DFT results

Task: estimate the r2SCANh result for monoclinic RbNaGe2O5 (space group P21/c).
Answer: formation energy from the elements -1.9 eV per atom

Q: What does DFT-r2SCAN give for Ni2PtB3 (space group Cmcm)?
A: The formation energy from the elements is -0.1 eV per atom.

Task: estimate the r2SCAN+rVV10 result for Pd2Ta5Mo2N6 (space group P63/mmc).
Answer: formation energy from the elements -1.0 eV per atom

Q: What does r2SCAN+rVV10 give for InAl2N3 (space group Cmc21)?
A: The formation energy from the elements is -1.2 eV per atom.

Q: What does r2SCAN+rVV10 give for Ag15Cd8MoSi8Te8Se24 (space group P1)?
A: The formation energy from the elements is -0.3 eV per atom.

Task: estimate the DFT-r2SCAN result for orthorhombic Sc2WB3 (space group Cmcm).
Answer: formation energy from the elements -0.5 eV per atom

Task: estimate the DFT-r2SCAN result for monoclinic Y2HfTa2Ge4 (space group P21/c).
Answer: formation energy from the elements -0.7 eV per atom

Task: estimate the DFT-PBEsol result for monoclinic Y4Hf6Ga2N5 (space group C2/m).
Answer: formation energy from the elements -1.3 eV per atom

Q: What does DFT-r2SCAN give for cubic Ba2BiAlO6 (space group Fm-3m)?
A: The formation energy from the elements is -2.4 eV per atom.

Task: estimate the r2SCAN+rVV10 result for orthorhombic K3OBr (space group Pnma) (NM calculation).
Answer: formation energy from the elements -1.5 eV per atom

Q: What does DFT-r2SCAN give for orthorhombic GdLu2H3O3 (space group Pnma)?
A: The formation energy from the elements is -2.4 eV per atom.

Task: estimate the DFT-r2SCAN result for tetragonal Ta7WSi16 (space group I4/mmm).
Answer: formation energy from the elements -0.4 eV per atom

Q: What does DFT-r2SCAN give for rhombohedral Bi4O9 (space group R-3m)?
A: The formation energy from the elements is -0.9 eV per atom.

Task: estimate the DFT-r2SCAN result for Ba4Al6O12(O2) (space group Cmc21).
Answer: formation energy from the elements -3.2 eV per atom

Q: What does DFT-HSE06 give for orthorhombic ordered LiBa0.5Sr0.5P (space group Pnnm)?
A: The formation energy from the elements is -1.1 eV per atom.

Task: estimate the r2SCAN+rVV10 result for Ca2BiI (space group P-6m2).
Answer: formation energy from the elements -1.3 eV per atom

Q: What does r2SCAN+rVV10 give for cubic MgHf3O (space group Pm-3m)?
A: The formation energy from the elements is -1.0 eV per atom.

Task: estimate the DFT-r2SCAN result for Nb2Ge (space group Pnnm).
Answer: formation energy from the elements -0.4 eV per atom

Task: estimate the DFT-r2SCAN result for orthorhombic Zr10Rh9Bi10 (space group C222).
Answer: formation energy from the elements -0.8 eV per atom

Q: What does DFT-r2SCAN give for tetragonal RaHfN2 (space group P4/nmm)?
A: The formation energy from the elements is -1.5 eV per atom.

Task: estimate the DFT-r2SCAN result for pyrochlore In2Ge2O7.
Answer: formation energy from the elements -1.8 eV per atom

Task: estimate the DFT-r2SCAN result for hexagonal Ca3SiO5 (space group P63mc).
Answer: formation energy from the elements -3.3 eV per atom
Measurements on Ca3SiO5 (phase not stated) find a formation enthalpy of -2929.2 kJ/mol (single crystal, 298 K).

Task: estimate the DFT-r2SCAN result for tetragonal TlCu2Se2 (space group I4/mmm).
Answer: formation energy from the elements -0.3 eV per atom
Experiment gives it a formation enthalpy of -118.6 kJ/mol (298 K, EMF of cells with a Cu+ solid electrolyte).

Task: estimate the r2SCAN+U result for rhombohedral HgNiPt3O8 (space group R-3m).
Answer: formation energy from the elements -0.7 eV per atom

Task: estimate the DFT-r2SCAN result for α-LaB3O6.
Answer: formation energy from the elements -3.0 eV per atom

Q: What does r2SCAN+rVV10 give for tetragonal Ca(PF6)2 (space group P-4m2)?
A: The formation energy from the elements is -3.1 eV per atom.

Task: estimate the DFT-r2SCAN result for cubic Zr4Co2N (space group Fd-3m).
Answer: formation energy from the elements -0.7 eV per atom

Task: estimate the DFT-r2SCAN result for orthorhombic La2Ni2Cu (space group Cmcm).
Answer: formation energy from the elements -0.2 eV per atom

Task: estimate the r2SCAN+rVV10 result for orthorhombic Ba5(BO3)3Br (space group Pnma).
Answer: formation energy from the elements -3.0 eV per atom

Q: What does r2SCAN+rVV10 give for monoclinic Co2PdTa4Se12 (space group C2/m)?
A: The formation energy from the elements is -0.8 eV per atom.

Task: estimate the r2SCAN+rVV10 result for monoclinic HgCd4ZnTe2Se4 (space group Cm).
Answer: formation energy from the elements -0.6 eV per atom

Q: What does DFT-HSE06 give for rhombohedral NdAc3Fe2Ga2O12 (space group R32)?
A: The formation energy from the elements is -2.7 eV per atom.